- manganese selenide (MnSe) [P63/mmc, hexagonal]: GGA-PBE (remark: not the ground state) ρ 5.846 g/cm3, average nearest-neighbor distance ⟨dNN⟩ 2.671 Å, lattice parameter a 3.852 Å, cell parameter along the c axis 5.919 Å, average distance from the Se site to its 6 nearest neighbors 2.671 Å; vs measured: a = 3.87, c = 6.3 Å (NiAs type, powder, 4.2 K, neutron diffraction); MnSe (Fm-3m): density 5.55 g/cm³ (288 K)
- hcp magnesium, under 2 GPa pressure: r²SCAN (remark: without LO-TO splitting) top zone-centre optical mode 285 cm⁻¹; vs measured: Mg (hcp, P63/mmc) at ambient pressure: highest zone-centre phonon 7.23 THz, or 241 cm⁻¹ (290 K, Γ3+ mode, from force-constant fit to measured phonon data)
- CoPtTe2 [P-3m1, trigonal]: PET-OMat-S (machine-learned potential) compression modulus 104 GPa
- WS2, sheet, +0.8% biaxial strain in its plane: GFN1-xTB (tight binding) minimum optical phonon frequency ω_min at the Γ point (imaginary modes negative) 305.4 cm⁻¹
- MgHg3Zn2Te6 [P3m1, trigonal]: PET-OMat-S (machine-learned potential) compression modulus 36 GPa
- SrTe2 [I4/mcm, tetragonal]: r²SCAN volume 35 Å^3/atom
- K2PtBr4 [P4/mmm]: r²SCAN (remark: doubtful) hole effective mass (harmonic mean over directions) 3.674 m0
- SrHgBi [P63/mmc, hexagonal]: LAK density of states within about 0.2 eV of the Fermi energy 0.444 states/eV per atom
- HgCd3Zn3Se7 [R3m, rhombohedral]: PBE+D3(BJ) volume 26 Å^3/atom
- TaNb2SbO10 [P4mm, tetragonal]: PW91 (remark: doubtful: it includes the strain energy of another functional's geometry) formation energy from the elements -2.3 eV/atom
- TaTi4N5 [P-6m2, hexagonal]: GGA-PBEsol (remark: doubtful) density of states within about 0.2 eV of the Fermi energy 0.671 states/eV per atom, largest local magnetic moment (spin contribution) 0.334 Bohr magnetons
- beta-TaNO: HSE06@PBE computed direct gap Eg,dir 3.531 eV; vs measured: smallest direct gap 2.67 eV (powder, optical)
- CuGaAsCl [I212121, orthorhombic], under 2 GPa pressure: GGA-PBE computed E_gap 0.3 eV
- In4Se3S [P3m1]: PBE0@PBE computed E_gap 1.7 eV
- TaSbO5 [I4mm, tetragonal]: r²SCAN (remark: doubtful: it includes the strain energy of another functional's geometry) formation energy from the elements -2.1 eV/atom
- TiSi7C8 [P3m1, trigonal]: GGA-PBE volume 11 Å^3/atom